First-principles data

When Ti2SnTe3Se3 in No. 156 is calculated with rev-vdW-DF2, the density ρ is 5.898 g/cm^3, the average nearest-neighbor distance ⟨dNN⟩ is 2.694 Å, the cell parameter a is 3.751 Å, the c is 19.27 Å and the average Ti-site bond length (6 nearest neighbors) is 2.688 Å. We ran SevenNet-0 (machine-learned potential) on CrRuP2 in No. 26 and found that its V/N is 12.6 Å³ per atom. When GaIn4P4Sb in No. 44 is calculated with GAM, the heat of formation is -0.06 eV atom⁻¹. We ran HSE06+D3(BJ) on C8H6I4 in No. 2 (at 3 GPa) and found that its V/N is 14.0 Å³ per atom. We ran rVV10 on WVS4 in No. 12 and found that its average W-site bond length (6 nearest neighbors) is 2.425 Å. We ran DFT (PBEsol) on VHfCr2N4 in No. 160 and found that its cell parameter a is 3.009 Å, its c is 28.25 Å, its density ρ is 8.762 g/cm^3 and its average nearest-neighbor distance ⟨dNN⟩ is 2.072 Å. We ran MACE-MPA-0 (machine-learned potential) on ordered Cs1.5K1.5P in No. 166 and found that its V/N is 51.9 Å³ per atom. When rock-salt ZnS (initial symmetry R-3m) is calculated with CHGNet 0.3.0 (machine-learned potential), the E − EWZ is 296.9 meV/atom. We ran HSE06 hybrid DFT on Au2MgSiS2Se2 in No. 5 (remark: doubtful: it relaxed to a cell whose proportions differ from the given one's by over 8%) and found that its calculated Eg is 3.26 eV. We ran HSE06 hybrid DFT on Ni2In-type SrF2 (at 3 GPa) and found that its calculated Eg is 8.41 eV. When Au2VNb3 in No. 1 is calculated with DFT (PBEsol), the heat of formation is -0.10 eV atom⁻¹. When SnZnCu2S4 in No. 82 (+2.4% (110) biaxial strain, out-of-plane dimension fixed) is calculated with HSE06 hybrid DFT, the calculated minimum direct energy gap is 1.381 eV. We ran WC on InPtTi in No. 194 (remark: doubtful: it includes the strain energy of another functional's geometry) and found that its heat of formation is -0.56 eV atom⁻¹. We ran DFT (PBEsol) on BaIrO2 in Cmcm (+2% biaxial strain in the (010) plane) and found that its V/N is 17.3 Å³ per atom. We ran HSE06 hybrid DFT on RuAsSe in No. 4 (+1% (001) biaxial strain) and found that its calculated Eg is 1.78 eV. We ran PBEsol+DMFT on GaCr in No. 221 (+0.8% strain applied along the [111] axis) and found that its largest lasting magnetic moment of any d shell in the paramagnetic regime is 2.903 Bohr magnetons and its instantaneous d-shell moment (maximum over sites) is 3.312 Bohr magnetons. We ran DFT (PBEsol) on PtGe in No. 194 (in the unit cell of NiGe) (remark: doubtful: two programs disagree under PBEsol) and found that its R at 589 nm is 63.86 %, its 589 nm refractive index is 2.155, its absorption index k at 589 nm is 3.728 and its 193 nm refractive index is 2.078. We ran TM on Ni2Co2GeSi in No. 99 and found that its magnetic moment is 0.24 μB/atom. When Ca2HgO3 in Immm is calculated with DFT (PBEsol), the V/N is 13.7 Å³ per atom. When NbCo in P2/m is calculated with DFT (PBEsol), the D(E) averaged from about 0.2 eV below to about 0.2 eV above EF is 1.192 states/eV per atom. Experimentally, unstrained SnBa3O (Pm-3m) has a volume of 32.34 Å³/atom (diffraction). We ran BLYP on antiperovskite SnBa3O in No. 221 (-3% (001) biaxial strain) and found that its V/N is 33.5 Å³ per atom. When TiNi2Al in Fm-3m is calculated with DFT (PBEsol), the D(E) averaged from about 0.2 eV below to about 0.2 eV above EF is 0.853 states/eV per atom and the Fermi-surface average of vF is 3.068 10⁵ m/s. We ran TPSS on Mo3V in No. 225 and found that its R at 589 nm is 61.01 %, its 589 nm refractive index is 3.936, its absorption index k at 589 nm is 4.002, its 193 nm refractive index is 0.676 and its absorption index k at 193 nm is 3.018. We ran DFT-LDA on C16H8N2 in No. 2 and found that its calculated Eg is 1.49 eV.